DFT results

We ran DFT (PBEsol) on B2 TiRu in Pm-3m, no. 221 (at a pressure of 3 GPa) and found that its electrical resistivity at 300 K is 5 uOhm cm.
Measurements on NbC (Fm-3m) find a Debye temperature of 742 K (from elastic constants, per gram-atom basis, average or preferred value). When B1 NbC is calculated with DFT (PBEsol), the θD from the mean sound velocity is 768.9 K.
As measured, unstrained SiC (3C, F-43m) has a density of 3.21 g/cm³. When 3C-SiC in F-43m, no. 216 (uniaxial strain ∥ [110]: +1%) is calculated with DFT (PBEsol), the calculated density is 3.182 g/cm3, the average distance from each atom to its closest neighbor is 1.891 angstrom, the smallest first-neighbour distance of silicon is 1.891 angstrom, the maximum first-shell Si–neighbour separation r_max is 1.898 angstrom and the average transverse strain is -0.162 %.
Measurements on GaAlO3 (alloy, R-3c) find a band gap of 6.45 eV (film, XPS energy-loss onset). We ran rev-vdW-DF2 on GaAlO3 in R3m, no. 160 and found that its calculated direct band gap is 1.932 eV.
Experiment gives HfB2 (AlB2 type, P6/mmm) at ambient pressure a Poisson's ratio of 0.12. Experiment gives HfB2 (P6/mmm) at ambient pressure a Debye temperature of 499 K (calorimetric, low temperature, acoustic modes only convention, low-temperature heat capacity). When AlB2-type HfB2 in P6/mmm, no. 191 (at a pressure of 10 GPa) is calculated with PET-OMAD-S (machine-learned potential), the elastic constant C44 is 253.8 GPa, the νH is 0.162, the polycrystalline longitudinal sound velocity is 6.934 km s⁻¹, the S-wave velocity of the polycrystalline material is 4.402 km s⁻¹ and the θD from the mean sound velocity is 684.0 K.
When B2PN in P-4m2, no. 115 is calculated with PET-OMat-S (machine-learned potential), the average lattice thermal conductivity at 300 K is 89.89 W/m-K, the κ_lat ⊥ c at 300 K is 92.39 W/m-K, the κL along the c axis at 300 K is 84.87 W/m-K and the directionally averaged lattice thermal conductivity at 300 K without isotope scattering is 94.55 W/m-K.
When Sc3InB in Pm-3m, no. 221 (at the lattice parameters of Sc3InN) is calculated with PET-OMat-S (machine-learned potential) (remark: without LO-TO splitting), the highest phonon wavenumber at q = 0 (without LO–TO splitting) is 505 cm⁻¹.
As measured, BP (cubic, F-43m) has a formation enthalpy of -115.5 kJ/mol (298 K). We ran DFT (r2SCAN) on BP in P63/mmc, no. 194 and found that its formation energy from the elements is 0.9 eV per atom.
When RuIrAgTi in P3m1, no. 156 is calculated with DFT (PBEsol), the volume per atom is 15 A^3/atom.
We ran PET-OMAD-S (machine-learned potential) on YLuV2O8 in I-4m2 and found that its bulk elastic modulus is 124 GPa.
We ran DFT (PBEsol) on ordered Hg0.5Zn0.5Te in P3m1, no. 156 (remark: without LO-TO splitting) and found that its highest phonon wavenumber at q = 0 (without LO–TO splitting) is 172 cm⁻¹.
As measured, unstrained SnO2 (P42/mnm) has a band gap of 3.3 eV (powder, diffuse-reflectance absorption edge). When cassiterite (SnO2) ((001) plane strained biaxially by +1.5%) is calculated with PBE+D3(BJ), the calculated direct band gap is 0.665 eV.
When alpha-GeTe in R3m (-2% biaxial strain in the (0001) plane) is calculated with GLLB-SC, the CBM effective mass is 0.35 m_0.
When TiMoCu2 in P4mm, no. 99 is calculated with MACE-MPA-0 (machine-learned potential), the volume per atom is 14 A^3/atom.
Measurements on MgO (Fm-3m) find a band gap of 7.83 eV (rock salt). When rock-salt MgO is calculated with GW (G0W0 from PBE), the calculated band gap is 7.2 eV.
Measurements on unstrained TiSi2 (Fddd) find a plasma energy of 4.2 eV (optical). When C54 TiSi2 in Fddd, no. 70 (uniaxial strain ∥ [010]: -1.5%) is calculated with DFT (PBEsol), the density of states within about 0.2 eV of the Fermi energy is 0.361 states/eV per atom, the polarization-averaged intraband plasma energy is 5.183 eV, the (ρλ)_avg over directions is 12.05 10⁻¹⁶ Ω m², the strain energy is 3.415 meV per atom and the uniaxial stress (tension positive) is -5.327 GPa.
When cubic antiperovskite K3AuO is calculated with DFT (PBEsol) (remark: without LO-TO splitting), the highest phonon wavenumber at q = 0 (without LO–TO splitting) is 241 cm⁻¹.
We ran DFT (r2SCAN) on TiCu in P3m1, no. 156 and found that its lowest optical-branch frequency at the BZ center (negative for an imaginary mode) is 83.17 cm⁻¹.
Experimentally, unstrained BN (cubic, F-43m) has a band gap of 6.5 eV (300 K). When c-BN (uniaxial strain ∥ [110]: +1.5%) is calculated with GW (G0W0 from PBE), the calculated band gap is 5.8 eV.
Experimentally, SnP3 (R-3m) has a volume of 20.65 Å³/atom (diffraction). When SnP3 in R-3m, no. 166 is calculated with PBE+rVV10L, the volume per atom is 21 A^3/atom.
As measured, K2Se (Fm-3m) has a volume of 37.69 Å³/atom (diffraction). We ran PET-OMAD-S (machine-learned potential) on antifluorite K2Se in Fm-3m, no. 225 and found that its volume per atom is 37 A^3/atom.
We ran DFT (PBE) on GaBAs2 in P-4m2, no. 115 and found that its calculated direct band gap is 0.628 eV.
When Ge (Fd-3m) is measured, the volume is 22.64 Å³/atom (298 K, diffraction). When diamond-cubic Ge in Fd-3m is calculated with GFN1-xTB (tight binding), the volume per atom is 24 A^3/atom.
We ran r2SCAN+rVV10 on GaBNP in P3m1 (on the lattice of InBNP) and found that its calculated band gap is 0.0 eV.